Within PET-OMAD-S (machine-learned potential), the (001) surface plane of NaReO4 in I41/a, tetragonal (slab thickness = 5.8 Å) is found to have a surface energy of 0.18 J/m2.
Within LDA, a sheet of graphite (C) in P63/mmc, hexagonal (2L) is found to have a cleavage energy of 0.14 J/m2.
Within PBE0@PBE, the (100) surface plane of ordered Ca0.5Sr0.5O2 in I422, tetragonal (slab thickness = 4.9 Å) is found to have a computed smallest direct gap of 5.005 eV.
Within PBE+D3, a sheet of monoclinic InSe in C2/m (4 layers) is found to have an ionization energy of 5.42 eV.
The (001) surface plane of fcc La (slab thickness = 10.3 Å) was studied in r²SCAN, where its density of states within about 0.2 eV of the Fermi level equals 1.892 states/eV per atom.
A Sb_Si center (site 3 of 3) in ordered SnGe0.5Si1.5N4 in Pm, monoclinic (substituted fraction x = 1/6) was studied in PBE+D3 (remark: doubtful: it includes the strain energy of another functional's geometry), where its substitution energy equals 5.39 eV.
The (100) surface plane of LaScAl2O6 in Imm2, orthorhombic (slab thickness = 5.3 Å) was studied in r²SCAN (remark: doubtful: the cells may differ in a second way, such as a distortion that only some of them made, so their differences needn't come from the stated change), where its ionization energy equals 5.14 eV.
HfMoZrTi2N5 in Cm, monoclinic was studied in PBE, where its density of states within about 0.4 eV of the Fermi level equals 0.400 states/eV per atom.
Measurements on Cu3TaS4 (P-43m) find a = 5.504 Å (powder). sulvanite-type Cu3TaS4 was studied in PBE, where its lattice constant a equals 5.555 Å.
Within PBE, a Ti_Zr (q = 0) center in ordered Zr0.5Ti0.5Si2 in F222, orthorhombic (36-atom host supercell) is found to have a density of states within about 0.4 eV of the Fermi level of 0.368 states/eV per atom.
Within PBE, a (100) film of SnO2 (thickness ≈ 11 Å) is found to have an electron affinity of 6.39 eV.
Within PBEsol, Si2GeN4 in Imma, orthorhombic is found to have a density of 4.955 g/cm³, a mean distance to the nearest neighbour of 1.827 Å, a lattice constant a of 5.584 Å, a lattice constant b of 5.605 Å, a lattice constant c of 7.915 Å and a mean distance from Ge to its 4 nearest neighbours of 1.958 Å.
Within r²SCAN, a V_O (q = 0) center (site 3 of 6) in MgCdZn4O6 in P3m1, trigonal (supercell size: 36 atoms, reference: pure elements) is found to have a formation energy of 4.27 eV.
CoAl2 in P2/m, monoclinic was studied in MACE-MPA-0 (machine-learned potential), where its volume equals 13.0 Å³/atom.
The (100) surface of Ag3Sb in Pmmn (9.8 Å film) was studied in optB88-vdW (remark: doubtful: it includes the strain energy of another functional's geometry), where its surface energy equals 0.68 J/m2.
A (10-10) film of CdSe (thickness ≈ 15 Å) was studied in RPBE, where its computed band gap equals 1.22 eV.
A sheet of Hf2ZrSnSe8 was studied in r²SCAN, where its work function equals 6.12 eV.
ordered In0.5Ga0.5P0.5Sb0.25As0.25 in Pm, monoclinic was studied in r²SCAN, where its mean distance from Sb to its 4 nearest neighbours equals 2.696 Å and its mean distance from As to its 4 nearest neighbours equals 2.589 Å.
Within PBE, an I_Te center in PbCdTe2 in R-3m, rhombohedral (substituted fraction x = 1/14) is found to have a substitution energy of -0.31 eV.
Within PBE, a V_Zr (q = 0) center in ZrSi2 in Fddd, orthorhombic (36-atom host supercell) is found to have a density of states within about 0.4 eV of the Fermi level of 0.410 states/eV per atom.
The (001) surface plane of Co4Cu in Immm, orthorhombic (slab thickness = 18.2 Å) was studied in LDA, where its work function equals 4.87 eV.
Sn3Pb3Ge6Si8 in Pm, monoclinic was studied in PBEsol (remark: doubtful: it includes the strain energy of another functional's geometry), where its energy of mixing from Sn3Ge3Si4 and Pb3Ge3Si4 in the Cm structure equals 1.452 meV/atom.
Within revPBE, a V_Ge (q = 0) center (site 2 of 2) in GeSi5 in P3m1, trigonal (supercell of 48 atoms, under silicon-rich conditions) (remark: doubtful: it includes the strain energy of another functional's geometry) is found to have a formation energy of 3.31 eV.
ordered AlP0.75As0.25 in Cm, monoclinic was studied in PBE, where its volume equals 21.6 Å³/atom.
As measured, Ti (P63/mmc) has a volume of 17.64 Å³/atom (diffraction). Within CHGNet 0.3.0 (machine-learned potential), Ti in Fm-3m is found to have a volume of 17.4 Å³/atom.
The (11-20) surface plane of ordered Cs0.5Rb0.5H in R-3m, rhombohedral (slab thickness = 11.0 Å) was studied in PW91 (remark: doubtful: it includes the strain energy of another functional's geometry), where its surface energy equals 0.22 J/m2.
Within r²SCAN, the (110) surface plane of LiRuGa2 in Fm-3m, cubic (slab thickness = 6.4 Å) is found to have a work function of 4.39 eV.
As measured, the (001) surface of Au (Fm-3m) has a work function of 5.47 eV (fcc, single crystal, (001) face). The (001) surface plane of face-centered cubic Au (slab thickness = 8.2 Å) was studied in PBEsol, where its work function equals 5.19 eV.
The (100) surface plane of ordered Ga0.8Al0.2Bi in Imm2, orthorhombic (slab thickness = 6.7 Å) was studied in PET-OMat-S (machine-learned potential), where its surface energy equals 0.33 J/m2.
Within PBEsol, Sn2GeW3O15 in Cm, monoclinic is found to have a formation energy of -1.85 eV/atom.
ordered Al0.75Ga0.25P0.875Sb0.125 in Cm, monoclinic was studied in PBE+D3(BJ), where its volume equals 21.5 Å³/atom.
Within PBE, a Sn_Al center in wurtzite AlAs in P63mc, hexagonal (substituted fraction x = 1/24) (remark: doubtful: it includes the strain energy of another functional's geometry) is found to have a substitution energy of 1.79 eV.